First-principles data

1. tetragonal BaSr2Ti3O9 in P4/mmm, under uniaxial strain of -1.5% in the [110] direction: PBEsol volume per atom 12 Å^3/atom
2. cubic Rh in Fm-3m, under an applied pressure of 5 GPa: PET-MAD-S 1.6 (machine-learned potential) volume per atom 13 Å^3/atom [lab value: Rh (Fm-3m) at ambient pressure: volume 13.75 Å³/atom (diffraction)]
3. monoclinic Sn4SSeTe2 in P2/m, (001) plane strained biaxially by +3%: PET-OMAD-S (machine-learned potential) volume per atom 28 Å^3/atom
4. monoclinic ordered Sn0.5Si0.5O2 in P2, under uniaxial strain of -2% in the [010] direction: rigid-ion Morse (force field) volume per atom 15 Å^3/atom
5. orthorhombic Ba2SrNiP3 in Cmce: PBE volume per atom 28 Å^3/atom
6. hexagonal NaZn2 in P6/mmm: PW91 volume per atom 19 Å^3/atom
7. In3As2Sb in P3m1: PBEsol volume per atom 30 Å^3/atom
8. tetragonal LaFeSi in P4/nmm, under uniaxial strain of +1% in the [110] direction: PBEsol volume per atom 19 Å^3/atom
9. rhombohedral InGaO3 in R3c, R3-type order, 100% pairs of dissimilar atoms: SevenNet-l3i5+D3(BJ) (machine-learned potential) volume per atom 11 Å^3/atom [lab value: InGaO3 (P63/mmc): volume 11.42 Å³/atom (diffraction)]
10. tetragonal Hf2NbTiO8 in P-42m: MACE-MPA-0 (machine-learned potential) volume per atom 11 Å^3/atom
11. ferroelectric LiTaO3 in R3c, space group Cc before optimization: PBE volume per atom 11 Å^3/atom [lab value: volume 10.57 Å³/atom (293 K, diffraction)]
12. trigonal Te: PBEsol+D3(BJ) volume per atom 31 Å^3/atom [lab value: volume 34.00 Å³/atom (diffraction)]
13. orthorhombic In3PAs2 in Imm2: PBEsol volume per atom 27 Å^3/atom
14. orthorhombic ordered PdIn0.5Al1.5 in Fmm2: PET-OMat-S (machine-learned potential) volume per atom 18 Å^3/atom
15. rhombohedral YSc3AlN5 in R3m: PBEsol volume per atom 11 Å^3/atom
16. trigonal Sn3Ge4Si5 in P3m1: PBEsol volume per atom 24 Å^3/atom